DFT results

According to PBEsol, a sheet of Sb2O2ClBr (+4.8% uniaxial strain in its plane, at right angles to a shortest lattice vector, other dimensions held) has an ionization potential of 6.66 eV.

According to LDA, a sheet of Sb₂SeTe₂ has a mean electron effective mass of 0.09 electron masses.

According to PBE+D3(BJ), Al₂NP in P6̄m2 (remark: without LO-TO splitting) has a highest zone-center phonon frequency of 744 cm⁻¹.

At the Vashishta (force field) level, 3C-CSi (uniaxially strained by +3% along [110]) (remark: without LO-TO splitting) shows a highest zone-center phonon frequency of 885 cm⁻¹. Experiment gives unstrained CSi (3C (zinc blende), F-43m) a highest zone-centre phonon of 797.5 cm⁻¹ (292 K, FTIR reflectance).

At the PBEsol level, cubic O₃SrTi (in the BaTiO₃ lattice) (remark: doubtful) shows a lowest optical phonon at the zone centre (negative if imaginary) of -204.7 cm⁻¹.

According to PBEsol, CrCoAs2 in Pmc21 has a net magnetic moment of 0.37 μB per atom.

According to PBEsol, Al₂NbO₈Sb in Cm has a static dielectric constant of 12.4.

According to r²SCAN, BGaN₂ in R3m (at 20 GPa) has a lattice constant a of 2.816 Å, a lattice constant c of 14.06 Å, a density of 5.597 g/cm³, a mean distance to the nearest neighbour of 1.619 Å, a shortest distance from B to its first shell of neighbours of 1.474 Å and a longest distance from B to its first shell of neighbours of 1.474 Å.

At the LDA level, AlLiSe₂ in R3̄m shows a formation energy of -1.06 eV per atom.

According to PBE, NbO₆RuSr₂ in P4/mmm (-4.5% equibiaxial strain in (001), other strain components zero) has a mean in-plane stress, positive in tension of -25.40 GPa.

At the MACE-MPA-0 (machine-learned potential) level, Ga3AlSb3As in Amm2 (remark: without LO-TO splitting) shows a highest zone-center phonon frequency of 285 cm⁻¹.

According to LDA, C₅GeSi₆ in Cm (uniaxially strained by +1.6% along [001]) has a density of states within about 0.4 eV of the Fermi level of 0.086 states/eV per atom.

At the RPBE level, galena (PbS) in Fm-3m shows a bulk modulus of 49 GPa. In the lab, it shows a bulk modulus of 52.9 GPa.

According to PBE, zinc-blende ZnS in F-43m has a computed band gap of 2.18 eV. When it is measured, the band gap is 3.6 eV (sphalerite, at Γ).

At the PBEsol level, ordered HgS₀.₂₅Se₀.₃₇₅Te₀.₃₇₅ in Pm shows a volume of 29.4 Å³ per atom.

According to PBE, AgCrS₄Zr in P2/m has a net magnetic moment of 0.43 μB per atom.

At the PBE level, zincblende AsGa ((001) biaxial strain, ε = -3%) (remark: doubtful: the gap is so narrow that the bands may be inverted) shows a mean electron effective mass of 0.02 electron masses. As measured, unstrained AsGa (zincblende, F-43m) has an electron mass of 0.068 m_e.

According to optB88-vdW, AlC₂LuZn in P4̄m2 has a mean electron effective mass of 0.44 electron masses.

According to HSE06@PBE, HgBe5Te6 in Cm has a computed band gap of 2.39 eV.

At the mBJ level, wurtzite AlSb in P6₃mc (+2.25% shear, axes [112̄0] and [0001]) shows a computed band gap of 1.53 eV. When unstrained AlSb (phase not stated) is measured, the band gap is 1.65 eV (77 K, indirect).

At the BLYP level, ordered Sc₀.₇₅Al₀.₂₅N in P4/mmm shows a volume of 11.2 Å³ per atom.

According to rev-vdW-DF2, MnNiP₂S₆ in C2 (-3.6% equibiaxial strain in (001), other strain components zero) has a net magnetic moment of 0.30 μB per atom.

According to PET-OMat-S (machine-learned potential), B₂FePt in Imma has a volume of 9.5 Å³ per atom.

According to PBE, Al₃Co₂NbTi₂ in Pmm2 (uniaxially strained by -1.2% along [100]) has a longest distance from Nb to its first shell of neighbours of 2.841 Å and a mean transverse strain of 0.453 %.